* SRO (space group I4/mcm): PET-OMat-S (machine-learned potential) atomic volume 12.4 Å³ per atom; vs experimental value: SrRuO3 (Pnma): volume = 12.08 Å³/atom (diffraction)
* MgSiSe3 (space group C2/c): DFT (PBEsol) atomic volume 23.3 Å³ per atom
* In4GeS3 (space group I4/mmm), pressure: 2 GPa: DFT (PBEsol) atomic volume 21.1 Å³ per atom
* Cs2NiBr5 (space group P4/mmm): DFT (PBEsol) atomic volume 35.1 Å³ per atom
* monoclinic ZrO2 (space group P21/c): PET-MAD-S 1.6 (machine-learned potential) atomic volume 11.8 Å³ per atom; vs experimental value: volume = 11.72 Å³/atom (diffraction)
* Rh3Co4Ag (space group Cm): DFT (PBEsol) atomic volume 12.5 Å³ per atom
* LaZnGeI (space group R-3m), +3.6% biaxial strain in the (0001) plane: rev-vdW-DF2 atomic volume 30.4 Å³ per atom
* C22H14N2O2S (space group C2/c), under biaxial strain of +0.8% in the (100) plane: r2SCAN+D3(BJ) atomic volume 10.4 Å³ per atom; vs experimental value: unstrained C22H14N2O2S (C2/c): volume = 10.67 Å³/atom (293 K, diffraction)
* AlB3N4 (space group R3m): DFT (PBEsol) atomic volume 7.0 Å³ per atom
* Lu2NiZnO6 (space group C2/m): PET-OMat-S (machine-learned potential) atomic volume 10.8 Å³ per atom
* ScZr2In3 (space group Cmmm): r2SCAN meta-GGA atomic volume 22.0 Å³ per atom
* ScZrTaO6 (space group P42nm), at 5 GPa: SevenNet-0 (machine-learned potential) atomic volume 12.3 Å³ per atom
* Nb7Mo (space group P4/mmm): r2SCAN meta-GGA atomic volume 17.7 Å³ per atom
* Cs2LiYI6 (space group Fm-3m), +1% uniaxial strain along [110]: MS-PBEl atomic volume 46.6 Å³ per atom
* Ta3Sb4 (space group I4/mmm): MACE-MPA-0 (machine-learned potential) atomic volume 21.0 Å³ per atom
* CsNaBi2Ti4O12 (space group Amm2), under biaxial strain of -1.5% in the (001) plane: r2SCAN meta-GGA atomic volume 13.8 Å³ per atom
* RhPt3 (space group Pm-3m), under biaxial strain of +2.4% in the (001) plane: r2SCAN-L atomic volume 15.5 Å³ per atom
* SrZn5Bi4 (space group P-3m1): r2SCAN meta-GGA atomic volume 26.8 Å³ per atom
* CoNi5 (space group Cmmm): MEAM (force field) atomic volume 11.0 Å³ per atom
* InGaS3 (space group P63/mmc): DFT (PBEsol) atomic volume 20.9 Å³ per atom
* MnCo2Tl3 (space group P4/mmm): HSEsol (remark: doubtful) atomic volume 19.7 Å³ per atom
* Au7Ag2 (space group P-31m): BEEF-vdW atomic volume 18.6 Å³ per atom
* Nb4Ag (space group I4/m): r2SCAN meta-GGA atomic volume 18.1 Å³ per atom
* C6H6Br2N2O (space group P-1): HSE06+D3(BJ) atomic volume 12.0 Å³ per atom
* UPd4Sn (space group F-43m): HSE06 hybrid DFT (remark: doubtful) atomic volume 18.1 Å³ per atom
* SmAuO2 (space group R-3m): DFT (PBEsol) atomic volume 17.2 Å³ per atom
* ZrNb2WC4 (space group C2/m): HSE06 hybrid DFT atomic volume 11.2 Å³ per atom
* Ta2W3Al2 (space group R-3m): SCAN atomic volume 15.9 Å³ per atom
* NbCo4B2 (space group Cmmm), nonmagnetic calculation: DFT (PBEsol) atomic volume 9.6 Å³ per atom
* AlSnSb (space group P-3m1): r2SCAN meta-GGA atomic volume 32.0 Å³ per atom
* MnCu5 (space group Cmmm): r2SCAN meta-GGA atomic volume 12.0 Å³ per atom
* TaCoCu4 (space group F-43m): HSE06 hybrid DFT atomic volume 12.3 Å³ per atom